DFT results

- YLa3Zn2O8 [Amm2, orthorhombic]: MACE-MPA-0 (machine-learned potential) lowest optical phonon at the zone centre (negative if imaginary) -188.5 cm⁻¹
- Pd3CuSr2P4 [P-4m2, tetragonal], (001)-plane biaxial strain: -3%: r²SCAN mean in-plane stress, positive in tension -4.168 GPa
- Pb2Hg2MgTe5 [Imm2, orthorhombic]: r²SCAN hole mass (harmonic mean over directions) 0.597 m_e
- Zr3S2Se4 [P3m1, trigonal]: r2SCAN+D3(BJ) hole mass (harmonic mean over directions) 0.294 m_e
- Ca2N [R-3m, rhombohedral]: r2SCAN+rVV10 density of states within about 0.2 eV of the Fermi level 0.273 states/eV per atom, mean Fermi velocity 5.057 10⁵ m/s
- TaHf2S5Te [P3m1, trigonal], +1.6% (0001) biaxial strain, out-of-plane dimension fixed: r2SCAN+D3(BJ) density of states within about 0.2 eV of the Fermi level 0.363 states/eV per atom, mean in-plane stress, positive in tension 2.280 GPa
- SnTiHfS6 [R-3, rhombohedral], under uniaxial strain of +2.25% in the [11-20] direction: B1WC calculated band gap 1.1 eV
- C6H14S5 [C2], at 3 GPa: rVV10 hole mass (harmonic mean over directions) 1.367 m_e
- Al2RuTi [F-43m, cubic], +2.25% (111) biaxial strain, out-of-plane dimension fixed: MVS mean electron effective mass 0.46 m_e
- UO2Cl2 [R-3m]: r2SCAN+D3(BJ) density 5.778 g/cm³, mean distance to the nearest neighbour 2.208 Å, lattice constant a 4.950 Å, lattice constant c 13.85 Å, mean distance from the Cl site to its 6 nearest neighbours 2.969 Å; vs measured: UO2Cl2 (Pnma): density = 5.28 g/cm³
- IrLaSi [P213, cubic], under 1 GPa pressure: OFR2 volume 21 Å³/atom; vs measured: IrLaSi (P213) at ambient pressure: volume = 21.47 Å³/atom (diffraction)
- Pb4CaTe5 [I4/m, tetragonal]: LDA (remark: doubtful: it includes the strain energy of another functional's geometry) formation energy -0.6 eV/atom
- MnHf2 [C2/m, monoclinic], with the lattice vectors of Hf2Mo: HSE12s net magnetic moment 1.3 μB/atom
- zinc-blende MgS: HSE06 calculated band gap 4.5 eV
- Al2CoSeO8 [Cmmm, orthorhombic]: SevenNet-l3i5 (machine-learned potential) shear modulus (Hill average) 69.86 GPa, Young's modulus (Hill average) 181.5 GPa, Poisson's ratio (Hill average) 0.299, longitudinal speed of sound in a polycrystal 7.225 km/s, transverse speed of sound in a polycrystal 3.868 km/s, elastic Debye temperature 607.7 K
- Fe4Co4Mn [I4/mmm, tetragonal]: MEAM (force field) volume 12 Å³/atom